Computed values

We ran SevenNet-0 (machine-learned potential) on RuRh4Ti5 (P4/mmm) (remark: doubtful: it relaxed to a cell whose proportions differ from the given one's by over 8%) and found that its volume is 15.0 Å³ per atom.
When Cl3F (Cmc21) (at 6 GPa) is calculated with rVV10, the volume is 18.3 Å³ per atom.
We ran MACE-MPA-0 (machine-learned potential) on NbCuAg (P6_3/mmc) and found that its volume is 15.6 Å³ per atom.
When Sc6Bi3TeSe2 (C2/m) is calculated with DFT-HSE06, the volume is 24.2 Å³ per atom.
When MgZn3SSe3 (P3m1) is calculated with DFT-r2SCAN, the volume is 22.8 Å³ per atom.
When GaAlN2 (Pmmn) is calculated with PET-MAD-S 1.6 (machine-learned potential), the volume is 8.8 Å³ per atom.
We ran DFT-PBEsol on Ba4TlIn3Sb4 (Cm) and found that its volume is 36.5 Å³ per atom.
We ran DFT-PBEsol on CaZn3Se4 (R3m) and found that its volume is 24.8 Å³ per atom.
When Cs2TeI4 (I4/mmm) is calculated with SCAN+rVV10, the volume is 51.2 Å³ per atom.
We ran DFT-PBEsol on Cs2RbAsF6 (Fm-3m) ([110] axis strained uniaxially by +1.6%) and found that its volume is 20.8 Å³ per atom.
When LiSrCuCl5F (P1) is calculated with DFT-r2SCAN, the volume is 21.4 Å³ per atom.
We ran PET-MAD-S 1.6+D3(BJ) (machine-learned potential) on Sr3CaSe8 (P2) ([001] axis strained uniaxially by +1.6%) and found that its volume is 28.0 Å³ per atom.
When Ge2SiC (Pmm2) (biaxially strained by +1.5% in the (001) plane) is calculated with r²SCAN+D3(BJ)-ATM (remark: doubtful: the k-mesh, or the interpolation on it, may be too coarse), the volume is 16.1 Å³ per atom.
When MgB2GeO6 (R-3) (biaxially strained by +4.5% in the (11-20) plane) is calculated with DFT-r2SCAN, the volume is 9.3 Å³ per atom.
When La2O2Se (P-3m1) (2 GPa) is calculated with PET-OMat-S (machine-learned potential), the volume is 20.5 Å³ per atom. Experiment gives La2O2Se (P-3m1) at ambient pressure a volume of 20.44 Å³/atom (diffraction).
When TlGaS2 (I4/mcm) is calculated with PET-OMAD-S (machine-learned potential), the volume is 24.4 Å³ per atom.